Calculated properties

Zr2RuSi2 (space group P4/mbm) by HSE06 hybrid DFT → theoretical band gap 0.00 eV
BaSrZnGa (space group R3m, rhombohedral) by DFT-LDA → theoretical band gap 0.00 eV
zircon-type BVO by rSCAN → theoretical band gap 2.85 eV
BaPbTe2 (space group R-3m, rhombohedral), constrained to the BaCaTe2 lattice by B3PW91 → theoretical band gap 2.63 eV
Li4RaSb2 (space group R-3m, rhombohedral), under biaxial strain of +1% in the (0001) plane, other dimensions fixed by HSE06 hybrid DFT → theoretical band gap 1.08 eV
LiInS2 (lithium indium sulfide) (space group I4/mcm, tetragonal) by DFT (PBEsol) → theoretical band gap 1.68 eV [expt.: LiInS2 (orthorhombic wurtzite-type (beta-NaFeO2 type), Pna21): band gap 3.72 eV (single crystal, 80 K, optical absorption edge)]
In4P2AsSb (space group P3m1, trigonal), under 1 GPa by HSE06 hybrid DFT → theoretical band gap 0.00 eV
In3Se2S2 (space group C2/m, monoclinic), (001) biaxial strain, ε = -1.5% by HSE06 hybrid DFT → theoretical band gap 0.00 eV